Task: estimate the DFT-r2SCAN result for Ce2N2Se (P-3m1, no. 164).
Answer: shear modulus 58.5 GPa, Young's modulus E 150 GPa, Poisson's ratio 0.28, density 6.89 g/cc, bulk modulus B 113 GPa and universal anisotropy index A^U 0.17

Q: What does r²SCAN+rVV10 give for CsHTe (Amm2, no. 38)?
A: The shear modulus is 6.2 GPa, the Young's modulus E is 16.1 GPa, the Poisson's ratio is 0.30, the density is 4.16 g/cc, the bulk modulus B is 13.2 GPa and the universal anisotropy index A^U is 1.1.

In experiments on KBiW2O8 (C2/c), the density is 7.57 g/cm³ (single crystal).
Q: What does DFT-r2SCAN give for potassium bismuth tungstate (KBiW2O8) (C2/c, no. 15)?
A: The shear modulus is 33.9 GPa, the Young's modulus E is 90.4 GPa, the Poisson's ratio is 0.33, the density is 7.46 g/cc, the bulk modulus B is 87.8 GPa and the universal anisotropy index A^U is 0.79.

Task: estimate the r²SCAN+rVV10 result for C8H10N4Se2 (C2/c, no. 15).
Answer: shear modulus 7.3 GPa, Young's modulus E 18.6 GPa, Poisson's ratio 0.27, density 2.10 g/cc, bulk modulus B 12.8 GPa and universal anisotropy index A^U 1.4

Q: What does DFT-r2SCAN give for TiPt2Cu2 (C2/m, no. 12)?
A: The shear modulus is 71.1 GPa, the Young's modulus E is 191 GPa, the Poisson's ratio is 0.35, the density is 13.6 g/cc, the bulk modulus B is 207 GPa and the universal anisotropy index A^U is 1.1.

Task: estimate the DFT-r2SCAN result for Ti2Ta3B6 (Cmmm, no. 65).
Answer: shear modulus 233 GPa, Young's modulus E 545 GPa, Poisson's ratio 0.17, density 10.3 g/cc, bulk modulus B 276 GPa and universal anisotropy index A^U 0.09

Q: What does DFT-r2SCAN give for BaLa2Au6 (P6/mmm, no. 191)?
A: The shear modulus is 15.2 GPa, the Young's modulus E is 42.5 GPa, the Poisson's ratio is 0.40, the density is 11.6 g/cc, the bulk modulus B is 65.6 GPa and the universal anisotropy index A^U is 1.6.

Q: What does r²SCAN+U give for CsMg4Mn6O15 (Im-3m, no. 229)?
A: The shear modulus is 82.8 GPa, the Young's modulus E is 205 GPa, the Poisson's ratio is 0.24, the density is 4.61 g/cc, the bulk modulus B is 130 GPa and the universal anisotropy index A^U is 0.11.

Task: estimate the r²SCAN+U result for ZnFeP2O7 (P-1, no. 2).
Answer: shear modulus 48.9 GPa, Young's modulus E 128 GPa, Poisson's ratio 0.31, density 4.02 g/cc, bulk modulus B 101 GPa and universal anisotropy index A^U 1.1

Task: estimate the DFT-r2SCAN result for Y2MnPd3Si4 (P-4m2, no. 115).
Answer: shear modulus 65.6 GPa, Young's modulus E 168 GPa, Poisson's ratio 0.28, density 6.50 g/cc, bulk modulus B 127 GPa and universal anisotropy index A^U 0.11

Task: estimate the DFT-r2SCAN result for CuMgO2 (I4_1/amd, no. 141).
Answer: shear modulus 91.6 GPa, Young's modulus E 229 GPa, Poisson's ratio 0.25, density 5.22 g/cc, bulk modulus B 130 GPa and universal anisotropy index A^U 1.3

In the lab, W (Pm-3n) shows a density of 19 g/cm³ (β-W (A15), X-ray density from lattice constant). In the lab, W (Im-3m) shows a shear modulus of 160 GPa (isotropic-solid value). In the lab, W (bcc, Im-3m) shows a Young's modulus of 407 GPa (293 K), a Poisson's ratio of 0.28 and a bulk modulus of 308 GPa (earlier compression experiment).
Q: What does DFT-r2SCAN give for A15 tungsten?
A: The shear modulus is 144 GPa, the Young's modulus E is 375 GPa, the Poisson's ratio is 0.30, the density is 18.9 g/cc, the bulk modulus B is 316 GPa and the universal anisotropy index A^U is 0.87.

Q: What does DFT-r2SCAN give for Zn7Al (P-6m2, no. 187)?
A: The shear modulus is 29.7 GPa, the Young's modulus E is 79.0 GPa, the Poisson's ratio is 0.33, the density is 6.81 g/cc, the bulk modulus B is 68.3 GPa and the universal anisotropy index A^U is 2.1.

Q: What does DFT-r2SCAN give for SrMg2(AsO4)2 (P-1)?
A: The shear modulus is 39.4 GPa, the Young's modulus E is 98.7 GPa, the Poisson's ratio is 0.25, the density is 4.12 g/cc, the bulk modulus B is 56.9 GPa and the universal anisotropy index A^U is 1.6.

Task: estimate the r²SCAN+rVV10 result for C3H6ClNO (P21/c).
Answer: shear modulus 6.2 GPa, Young's modulus E 16.3 GPa, Poisson's ratio 0.32, density 1.52 g/cc, bulk modulus B 14.5 GPa and universal anisotropy index A^U 1.2

Task: estimate the DFT-r2SCAN result for LaIn(AsO4)2 (I-4, no. 82).
Answer: shear modulus 39.4 GPa, Young's modulus E 108 GPa, Poisson's ratio 0.38, density 6.06 g/cc, bulk modulus B 141 GPa and universal anisotropy index A^U 1.1